First-principles data

ZnSn₂Se₃ in Immm, no. 71 by r2SCAN meta-GGA -> ΔHf -0.4 eV/atom
TaIrCuIn in F4̄3m, no. 216 by vdW-DF-C09 -> minimum optical phonon frequency ω_min at the Γ point (imaginary modes negative) 116.9 cm⁻¹
Zr₂MnIr₂RhAl₂ in P4̄m2, no. 115 by HSE06 hybrid DFT -> ΔHf -0.8 eV/atom
ThBi in R3̄m, no. 166, -2% uniaxial deformation along [0001] by DFT-LDA -> density of states N(E) averaged over approximately EF ± 0.2 eV 1.172 states/eV per atom, average Fermi velocity 4.921 10⁵ m/s
RbCuMnTe2 in I-4m2, +1.2% uniaxial strain along [001] by r2SCAN meta-GGA -> volume 30 Å^3/atom
Ba₄AgP in P2/m, no. 10 by PET-OMat-S (machine-learned potential) -> ΔHf -0.5 eV/atom
Pt₅Pd₂Zn in I4/mmm, no. 139, biaxial ε∥ = +2.4%, (100) plane by WC -> density of states N(E) averaged over approximately EF ± 0.2 eV 1.024 states/eV per atom
FeNiHf2O6 in R3 by DFT (PBEsol) (remark: doubtful: two programs disagree under PBEsol) -> imaginary refractive index (193 nm) 1.013
MnGa4 in Im-3m, +2% biaxial strain in the (110) plane, other dimensions held by DFT (PBEsol) (remark: not the ground state) -> energy relative to the unstrained structure 9.925 meV per atom, direction-averaged in-plane stress σip (positive for tension) 4.537 GPa
Ba2AuO2Br in R-3m by HSE06 hybrid DFT -> electron effective mass m* 0.63 m₀
CO₂ in Pbcn, no. 60, at 2 GPa by SevenNet-0+D3(BJ) (machine-learned potential) (remark: without LO-TO splitting) -> ω_max(Γ) 2368 cm⁻¹; vs experimental value: CO2 (alpha-CO2 (cubic), Pa-3): highest zone-centre phonon 2344 cm⁻¹ (film, 65 K, infrared transmission spectroscopy)
IrTeBr in R3m, no. 160 by DFT-LDA -> calculated energy band gap 0.9 eV
VIr₄Fe₃ in I4/mmm, no. 139 by r2SCAN meta-GGA (remark: not the ground state; doubtful) -> C13 223.3 GPa, C33 324.2 GPa, C44 126.2 GPa, largest local spin magnetic moment μ_spin 3.278 μ_B, νH 0.325, longitudinal acoustic velocity (polycrystalline average) 4.957 km s⁻¹
ordered YGa₀.₅Al₀.₅N₂ in C2/m, no. 12, +0.5% uniaxial deformation along [010] by HSE06 hybrid DFT -> calculated minimum direct band gap 2.777 eV, energy relative to the unstrained structure 0.108 meV per atom, uniaxial stress σ (positive in tension) 0.649 GPa
ordered Cd₀.₂Hg₀.₂Zn₀.₆Se in Imm2, no. 44, biaxial ε∥ = +1%, (001) plane by HSE03 -> calculated energy band gap 1.3 eV
C₄HN₅ in P2₁/c, no. 14, biaxial ε∥ = +2.4%, (010) plane by DD-r2SCANH -> calculated minimum direct band gap 7.063 eV
MgCo₆GaC₂ in Fm3̄m, no. 225 by r2SCAN meta-GGA (remark: doubtful: it includes the strain energy of another functional's geometry) -> ΔHf 0.0 eV/atom
YBiO₄ in I4₁/amd, no. 141, biaxial ε∥ = -2.4%, (001) plane by PBEsol0 -> calculated energy band gap 3.1 eV
Cu₂ZnGeTe₃Se in P1, no. 1, P1 ordering, 42% unlike pairs by SevenNet-l3i5 (machine-learned potential) -> transverse elastic wave velocity in the polycrystal 1.816 km s⁻¹, Debye temperature derived from elastic moduli 203.4 K
Bi4Ti3O12 in I4/mmm by rev-vdW-DF2 -> volume 13 Å^3/atom; vs experimental value: Bi4Ti3O12 (Fmmm): volume 12.97 Å³/atom (diffraction)
UAu₂ in Cmmm, no. 65, biaxial ε∥ = +2%, (001) plane by DFT (PBEsol) -> longest Au bond length in the first coordination shell 3.175 Å, out-of-plane strain normal to (001) -1.551 %
Sr4GeTeSe4 in I4/m by r2SCAN meta-GGA -> volume 31 Å^3/atom
La₃CuZrS₇ in P6₃, no. 173 by DFT (PBEsol) -> electron effective mass m* 0.76 m₀
ordered Sn₀.₀₆₂₅Ge₀.₁₂₅Si₀.₈₁₂₅ in P4̄2m, no. 111 by DFT (PBEsol) -> Debye temperature derived from elastic moduli 508.5 K